First-principles data

Calculations on ordered PbZnS₁.₅Te₀.₅ (R3m, No. 160) with SevenNet-l3i5 (machine-learned potential) yield a volume per atom of 28.5 A^3/atom. Calculations on NiV₂S₄ (C2/m, No. 12) with PBEsol yield a volume per atom of 14.0 A^3/atom. Calculations on Sr4AuIn3 (Pmm2) with HSE06 yield a volume per atom of 34.7 A^3/atom. With optPBE-vdW, we obtain for L12 Fe3Ga (Pm-3m) (-0.75% uniaxial strain along [111]) a volume per atom of 12.2 A^3/atom. Experimentally, unstrained Fe3Ga (Pm-3m) has a volume of 12.67 Å³/atom (diffraction). Calculations on CdIn2SiO6 (R3) (+3% uniaxial strain along [0001]) with PBEsol yield a volume per atom of 11.4 A^3/atom. Calculations on corundum-type Mg₄Ta₂O₉ (P3̄c1-ordered, unlike-pair fraction 50%) with PBEsol yield a volume per atom of 10.8 A^3/atom. In experiments on Mg4Ta2O9 (P-3c1), the volume is 10.82 Å³/atom (diffraction). Calculations on ordered Hg₀.₈Cd₀.₂Se₀.₄Te₀.₆ (R3m, No. 160) with r2SCAN yield a volume per atom of 33.0 A^3/atom. With r2SCAN, we obtain for ruthenium monoboride (P6̄m2, No. 187) a volume per atom of 10.1 A^3/atom. Calculations on D03 trimanganese silicide ((001)-plane biaxial strain: +0.5%) with MACE-MPA-0 (machine-learned potential) yield a volume per atom of 10.9 A^3/atom. In experiments on unstrained Mn3Si (Fm-3m), the volume is 11.67 Å³/atom (diffraction). With GAM, we obtain for CsMg₂I₅ (C2, No. 5) a volume per atom of 49.2 A^3/atom. With PET-MAD-S 1.6 (machine-learned potential), we obtain for ordered NbSe₀.₅S₀.₅ (Cm, No. 8) a volume per atom of 16.8 A^3/atom. With PBEsol, we obtain for CdSnTe2 (P4/mmm) a volume per atom of 28.6 A^3/atom.